Co5Ge in #164, pressurized to 5 GPa / PBEsol+DMFT / largest lasting moment of a d shell in the paramagnet 1.482 μB / largest instantaneous moment of a d shell 1.821 μB / mass enhancement of the quasiparticles 3.507
AgLi2NaRb4Te4 in #121 / TPSSh / theoretical band gap 2.5 eV
CrGaMgO4 in #74 / DFT-r2SCAN (remark: not the ground state; doubtful) / electron effective mass 0.56 m_e
carbon diselenide (CSe2) in #136 / r2SCAN+D3(BJ) (remark: doubtful) / hole mass (harmonic mean over directions) 1.123 m_e
BiSe4Ta in #12 / r2SCAN+D3(BJ) / theoretical band gap 0.0 eV
CePt in Cmcm / DFT-PBEsol / lattice constant a 3.789 Å / lattice constant b 10.91 Å / lattice constant c 4.342 Å / density 12.40 g/cm³ / mean distance to the nearest neighbour 2.919 Å / shortest distance from Pt to another atom 2.919 Å [experiment: a = 3.884, b = 10.845, c = 4.516 Å (diffraction, on the paper's own axes)]
Ba2Fe3O5 in Immm / DFT-r2SCAN / magnetic moment 1.2 μB/atom
CaCu5-type lanthanum pentanickel in #191 / DFT-PBEsol / volume 14 Å³/atom [experiment: volume 14.46 Å³/atom (diffraction)]
Rb2TlScCl6 in P4/mmm / rev-vdW-DF2 / volume 33 Å³/atom
Cu4Si in I4/m / DFT-HSE06 / lowest optical phonon at the zone centre (negative if imaginary) 118.3 cm⁻¹
Bi4CaO8Sr in #8 / r2SCAN+D3(BJ) / mean distance from the Ca site to its 7 nearest neighbours 2.530 Å
Ga4N2PSb in #160 / rev-vdW-DF2 / formation energy -0.2 eV/atom
C4Cr3Ti3 in #156 / DFT-PBEsol / formation energy -0.3 eV/atom
Al6Cu5Ru in #65 / DFT-r2SCAN / bulk modulus 150 GPa
LuMg3N3O3Y2 in #12, lattice fixed to that of Mg3LuSc2N3O3 / DFT-HSE06 / theoretical band gap 1.7 eV
AuC4CuK2 in #123 / DFT-r2SCAN / hole mass (harmonic mean over directions) 0.884 m_e / shear modulus (Hill average) 18.18 GPa / Young's modulus (Hill average) 46.97 GPa / elastic constant C11 29.90 GPa / elastic constant C12 15.52 GPa
Co3Fe2Pt in #164 / r2SCAN+rVV10 / magnetic moment 1.9 μB/atom
Ca2SnMg2Se5 in I4mm, on the lattice of Pb2SnMg2Se5 / r2SCAN-L / theoretical band gap 0.7 eV
C3SiTa3Zr in #160 / DFT-HSE06 / theoretical band gap 0.0 eV
In3Ga2BAs6 in P3m1 / PET-OMAD-S (machine-learned potential) (remark: without LO-TO splitting) / highest zone-center phonon 597 cm-1
Cu2HgPbSe2Te2 in #5, uniaxial strain ε = -3% along [001] / PET-MAD-S 1.6 (machine-learned potential) / volume 28 Å³/atom
Co3Ni2 in #123, +2.25% biaxial strain parallel to (110), zero out-of-plane strain / DFT-PBEsol / density of states within about 0.2 eV of the Fermi level 1.160 states/eV per atom / spin polarisation near the Fermi level -72.88 % / largest spin moment on one atom 1.755 μB / energy relative to the unstrained cell 16.03 meV/atom / mean in-plane stress, positive in tension 10.33 GPa
Ga4In3PtSr2 in #115 / optB88-vdW (remark: doubtful) / density of states within about 0.2 eV of the Fermi level 0.371 states/eV per atom
MnFe4Pt3Co4 in Pmmm / DFT-r2SCAN / formation energy -0.2 eV/atom
FeO4Y2 in #139, pressurized to 4 GPa / DFT-r2SCAN / change in volume -2.178 %
Mg2Pb2SSe3 in #156 / DFT-HSE06 / volume 31 Å³/atom
FeNi9Pd2 in #123 / EAM (force field) / lowest optical phonon at the zone centre (negative if imaginary) 93.98 cm⁻¹
RuCu2O2F4 in C2/m, on the lattice of RuAg2O2F4 / DFT-PBEsol / mean distance to the nearest neighbour 1.860 Å / mean distance from the Cu site to its first shell of neighbours 1.785 Å
silver gallium disulfide (AgGaS2) in #156, uniaxial strain ε = -1.5% along [11-20] / SCAN+rVV10 / volume 19 Å³/atom [experiment: unstrained AgGaS2 (I-42d): volume 21.15 Å³/atom (diffraction)]
BGaIn2N4 in #121 / r2SCAN+SOC / formation energy -0.2 eV/atom
Ga4NP2As in P3m1, P3m1 order with 20% unlike pairs / PET-OMAD-S (machine-learned potential) / volume 18 Å³/atom
half-Heusler NiSbSc / DFT-PBEsol / volume 18 Å³/atom